Simulation summary

Rb2PbHgBr6 in Fm-3m / an optimally tuned hybrid with spin-orbit coupling / theoretical band gap: 2.19 eV
GaAuS₃ in Pmma, no. 51 / HSE06+D3 / formation energy: -0.34 eV/atom
TiAu4 in I4/m / DFT (LDA) / depth of absorption at 30.4 nm by TDDFT: 7.1 nm / depth of absorption at 58.4 nm by TDDFT: 5.5 nm / reflectance at 30.4 nm by TDDFT: 3.3 % / reflectance at 58.4 nm by TDDFT: 16.6 %
InKTe₂ in I4/mcm, no. 140 / r2SCAN, of the electrons alone, at long wavelengths / birefringence: 0.460 / refractive index: 2.621
Li₂CsSb in Fm-3m, no. 225 / hybrid DFT (HSE06) (remark: without LO-TO splitting) / highest zone-center phonon: 188 cm-1
LaBeSi in P-6m2 / DFT-PBE / largest atomic moment: 0.13 μB / magnetisation: 0.09 T / size of the spin polarisation at Fermi level: 46 % / lead of parallel spins over the best other order: 11 meV per magnetic atom
MoTaKO₆ in Cmm2, no. 35 / DFT (r2SCAN) / volume: 13.4 Å³/atom
Zn₂RhNb in F-43m, no. 216 / DFT (r2SCAN) / magnetic moment: 0.00 μB/atom
Ga₃Mo in I4/mmm, no. 139 / DFT (r2SCAN) / largest atomic moment: 0.80 μB / magnetisation: 0.00 T / size of the spin polarisation at Fermi level: 0.0 % / lead of parallel spins over the best other order: -8 meV per magnetic atom
RhSrAs in P2₁3, no. 198 / DFT (r2SCAN) / magnetic moment: 0.00 μB/atom
ReRhAs₂Te₂ in P2₁, no. 4 / DFT (r2SCAN) / theoretical least direct gap: 0.67 eV / theoretical band gap with spin-orbit coupling: 0.31 eV
Li₂Cs₃GeAs₃ in R32, no. 155 / r2SCAN+rVV10 / formation energy: -0.61 eV/atom
CsZnP in P-6m2 / r2SCAN+rVV10 / magnetic moment: 0.00 μB/atom
silicon diiodide in R-3m, no. 166 / r2SCAN+D4 / magnetic moment: 0.00 μB/atom
VCu₃Se₂S₂ in P-42m, no. 111, temperature: 300 / Boltzmann equation in PET-OMat, on a structure that the potential relaxed and DFT didn't / mean lattice thermal conductivity at 300 K by the Boltzmann equation in a learned potential: 4.32 W/(m K) / lattice thermal conductivity in its best direction at 300 K by the Boltzmann equation in a learned potential: 4.80 W/(m K) / lattice thermal conductivity in its worst direction at 300 K by the Boltzmann equation in a learned potential: 3.38 W/(m K) / ratio of the best direction's lattice thermal conductivity to the worst's at 300 K by the Boltzmann equation in a learned potential: 1.42 / mean lattice thermal conductivity with one isotope of each element at 300 K by the Boltzmann equation in a learned potential: 4.38 W/(m K) / mean width of the phonons, as a share of their frequency, at 300 K by the Boltzmann equation in a learned potential: 2.0 %
LuCd2 in P6/mmm / linear response in PBEsol / electron-phonon coupling λ: 0.41
GaSi₃P in Pmn2₁, no. 31 / r2SCAN, averaged at 300 K / mean hole mass: 0.37 mₑ
ZnMgTe₂ in I-42d, no. 122 / r2SCAN+rVV10 / magnetic moment: 0.00 μB/atom
K3AuO in Pm-3m / DFT (r2SCAN) / electronic permittivity by r2SCAN: 4.36
Th3ScPb3Bi in Cm / DFT-PBEsol / volume: 31.2 Å³/atom
HfScN₂ in R-3m, no. 166 / DFT (r2SCAN) / ratio of the second-greatest to the greatest of the three principal plasma energies: 1
CrAuSeS in R3m, no. 160, transition: Néel / r2SCAN fit to orders / Curie-Weiss temperature by the fit to orders: 128 K / magnon bandwidth by the fit to orders: 43 meV / magnon speed by the fit to orders: 2.2 km/s
Sc₂KF₇ in Cmmm, no. 65 / DFT (r2SCAN) / formation energy: -4.06 eV/atom
Li2MgSi in F-43m / DFT (r2SCAN) / formation energy: -0.26 eV/atom
fluorite-type copper dialuminide / r2SCAN, for the best-conducting or the mean polarisation / energy of the lowest plasmon for the best-conducting or the mean polarisation: 1.93 eV
GaCu₂BSe₄ in I-4, no. 82 / DFT (r2SCAN) / formation energy: -0.37 eV/atom
ε-Fe₃Ge / DFT (r2SCAN) / magnetic moment: 1.91 μB/atom [experiment: saturation moment per atom 1.637 μB (hexagonal DO19, 5 K, VSM magnetometry)]
calcium metagermanate in R-3c, no. 167 / a calculation of effective masses (r2SCAN on HSE06's structure, without spin-orbit coupling) / mean hole mass: 1.71 mₑ / density-of-states mass of the electrons: 0.46 mₑ / electron mass in the lightest direction: 0.36 mₑ / electron mass in the heaviest direction: 0.52 mₑ / electrons' distance to the next band at their edge: 4.07 eV / density-of-states mass of the holes: 4.35 mₑ
Mn2Cu4InSn in R-3m / DFT (r2SCAN) / volume: 14.8 Å³/atom
Ca2SbO3(OH)3 in P63cm / hybrid DFT (HSE06) / theoretical band gap: 5.02 eV
ZrMgSi in Pnma, no. 62, wavelength: 633, thickness: 10 / DFT-PBEsol / chroma C*: 0.00 / share of sunlight that a flat surface absorbs: 46 % / share of daylight that a film 10 nm thick passes: 23 % / width of the hyperbolic range of photon energy: 0.00 eV
Mg3Hg2Sn in Pmma / DFT-PBEsol / formation energy: -0.24 eV/atom